Calculated properties

Bi2 O6 W1 (Aea2, #41) | HSE06 | lattice constant a: 5.491 Å | lattice constant b: 16.69 Å | lattice constant c: 5.545 Å | density: 9.122 g/cm³ | mean distance to the nearest neighbour: 1.962 Å | shortest distance from O to its first shell of neighbours: 1.780 Å; vs observed: Bi2 O6 W1 (Aea2): a = 5.461 Å (nanostructure, powder XRD, on the paper's own axes); Bi2 O6 W1 (Pca21): density 9.5 g/cm³
Ca3SnSe4 (P4/mmm) | r2SCAN | lattice constant a: 4.219 Å | lattice constant c: 11.98 Å | density: 4.321 g/cm³ | mean distance to the nearest neighbour: 2.978 Å
Cd1 Pb1 Sn1 Te3 (P3m1, #156), (0001) in-plane biaxial strain of +1.2% | r2SCAN | lattice constant a: 4.539 Å | lattice constant c: 10.78 Å | density: 7.088 g/cm³ | mean distance to the nearest neighbour: 3.145 Å | shortest distance from Pb to its first shell of neighbours: 3.242 Å | longest distance from Pb to its first shell of neighbours: 3.278 Å
Al5 Co4 Pt1 (P4/mmm, #123), (001) in-plane biaxial strain of -1.6% | r2SCAN | lattice constant a: 2.759 Å | lattice constant c: 15.35 Å | density: 8.040 g/cm³ | mean distance to the nearest neighbour: 2.459 Å | shortest distance from Pt to its first shell of neighbours: 2.683 Å | longest distance from Pt to its first shell of neighbours: 2.759 Å
ordered Hf0.75Zr0.25Fe (P4/mmm, #123) | r2SCAN | lattice constant a: 3.125 Å | lattice constant c: 12.51 Å | density: 11.55 g/cm³ | mean distance to the nearest neighbour: 2.702 Å | shortest distance from Zr to its first shell of neighbours: 2.725 Å | longest distance from Zr to its first shell of neighbours: 2.725 Å
As1 H1 In1 Na1 (P63mc, #186) | HSE06 | lattice constant a: 4.224 Å | lattice constant c: 11.14 Å | density: 4.122 g/cm³ | mean distance to the nearest neighbour: 2.209 Å
Co1 In2 O6 Ti1 (R3, #146) | PBEsol | lattice constant a: 5.286 Å | lattice constant c: 14.01 Å | density: 6.354 g/cm³ | mean distance to the nearest neighbour: 1.985 Å | shortest distance from Ti to its first shell of neighbours: 1.903 Å | longest distance from Ti to its first shell of neighbours: 2.082 Å
P1 Se2 Sn2 (R-3m, #166) | r2SCAN+D3(BJ) | lattice constant a: 3.868 Å | lattice constant c: 28.11 Å | density: 5.833 g/cm³ | mean distance to the nearest neighbour: 2.722 Å | shortest distance from Sn to its first shell of neighbours: 2.714 Å | longest distance from Sn to its first shell of neighbours: 2.757 Å
Mo4 Se10 Ta1 (P1, #1), under 3 GPa pressure | r2SCAN+D3(BJ) | lattice constant a: 5.743 Å | lattice constant b: 6.424 Å | lattice constant c: 8.772 Å | density: 7.707 g/cm³ | mean distance to the nearest neighbour: 2.516 Å | shortest distance from Ta to its first shell of neighbours: 2.542 Å
Al1 Ca1 Ga1 Pd5 (Fmm2, #42) | r2SCAN | lattice constant a: 5.846 Å | lattice constant b: 5.850 Å | lattice constant c: 14.80 Å | density: 8.774 g/cm³ | mean distance to the nearest neighbour: 2.651 Å
SrNiCoSn2 (P4/nmm) | r2SCAN | lattice constant a: 4.527 Å | lattice constant c: 10.06 Å | density: 7.126 g/cm³ | mean distance to the nearest neighbour: 2.714 Å | shortest distance from Ni to its first shell of neighbours: 2.568 Å | longest distance from Ni to its first shell of neighbours: 2.568 Å
At1 Tl1 (Fm-3m, #225) | r2SCAN | lattice constant a: 7.162 Å | density: 7.492 g/cm³ | mean distance to the nearest neighbour: 3.581 Å
Co3 Sn4 (C2/m, #12), ferromagnetic | PBEsol | lattice constant a: 12.15 Å | lattice constant b: 3.989 Å | lattice constant c: 5.157 Å | density: 8.992 g/cm³ | mean distance to the nearest neighbour: 2.535 Å | β of the conventional cell: 105.7 °
Ag1 I4 Li2 Na1 (I-42m, #121) | HSE06 | lattice constant a: 6.640 Å | lattice constant c: 13.24 Å | density: 3.711 g/cm³ | mean distance to the nearest neighbour: 2.835 Å
Cd6 S2 Se5 Zn1 (R3m, #160), (0001) in-plane biaxial strain of -1.2% | r2SCAN | lattice constant a: 4.184 Å | lattice constant c: 73.75 Å | density: 5.341 g/cm³ | mean distance to the nearest neighbour: 2.556 Å | shortest distance from Se to its first shell of neighbours: 2.444 Å | longest distance from Se to its first shell of neighbours: 2.650 Å
Hf2S3Te (C2/m), +2% uniaxial strain along [010] | r2SCAN+D3(BJ) | lattice constant a: 25.10 Å | lattice constant b: 3.779 Å | lattice constant c: 6.367 Å | density: 6.508 g/cm³ | mean distance to the nearest neighbour: 2.583 Å | shortest distance from Hf to its first shell of neighbours: 2.519 Å
Fe1 Ir4 (C2/m, #12), (001) in-plane biaxial strain of -1% | PBEsol | lattice constant a: 8.356 Å | lattice constant b: 3.751 Å | lattice constant c: 5.945 Å | density: 20.54 g/cm³ | mean distance to the nearest neighbour: 2.633 Å | shortest distance from Fe to its first shell of neighbours: 2.635 Å
Pd1 Pt7 (Fm-3m, #225), under 6 GPa pressure | r2SCAN | lattice constant a: 7.819 Å | density: 20.46 g/cm³ | mean distance to the nearest neighbour: 2.764 Å | shortest distance from Pd to its first shell of neighbours: 2.764 Å | longest distance from Pd to its first shell of neighbours: 2.764 Å | change in volume: -2.140 %
Pd4AuCuSn4 (Pm) | r2SCAN | lattice constant a: 5.538 Å | lattice constant b: 4.459 Å | lattice constant c: 7.670 Å | density: 10.18 g/cm³ | mean distance to the nearest neighbour: 2.653 Å | β of the conventional cell: 91.12 °
As1 F1 O1 (Cc, #9) | HSE06+D3 | lattice constant a: 4.621 Å | lattice constant b: 9.848 Å | lattice constant c: 4.590 Å | density: 3.498 g/cm³ | mean distance to the nearest neighbour: 1.773 Å | β of the conventional cell: 92.24 °
C2 Cl4 N3 P1 (Cmcm, #63), under 0.5 GPa pressure | HSE06+D3 | lattice constant a: 7.105 Å | lattice constant b: 12.78 Å | lattice constant c: 8.604 Å | density: 2.030 g/cm³ | mean distance to the nearest neighbour: 1.552 Å | shortest distance from P to its first shell of neighbours: 1.607 Å
Co1 Fe10 Pd1 (C2/m, #12), +1% uniaxial strain parallel to [010] | r2SCAN | lattice constant a: 8.207 Å | lattice constant b: 5.807 Å | lattice constant c: 6.427 Å | density: 8.283 g/cm³ | mean distance to the nearest neighbour: 2.467 Å | shortest distance from Fe to its first shell of neighbours: 2.441 Å
S1 V1 (Pnma, #62), -1.6% uniaxial strain parallel to [100] | r2SCAN | lattice constant a: 5.754 Å | lattice constant b: 3.229 Å | lattice constant c: 5.799 Å | density: 5.116 g/cm³ | mean distance to the nearest neighbour: 2.315 Å | shortest distance from V to its first shell of neighbours: 2.315 Å; vs observed: S1 V1 (Pnma): a = 5.854, b = 3.31, c = 5.825 Å (diffraction, on the paper's own axes); unstrained S1 V1 (phase not stated): density 4.89 g/cm³ (specific gravity)
Hf2Ta2S5Se3 (P3m1), at 3 GPa | r2SCAN+D3(BJ) | lattice constant a: 3.501 Å | lattice constant c: 23.04 Å | density: 7.577 g/cm³ | mean distance to the nearest neighbour: 2.516 Å | shortest distance from S to its first shell of neighbours: 2.475 Å | longest distance from S to its first shell of neighbours: 2.490 Å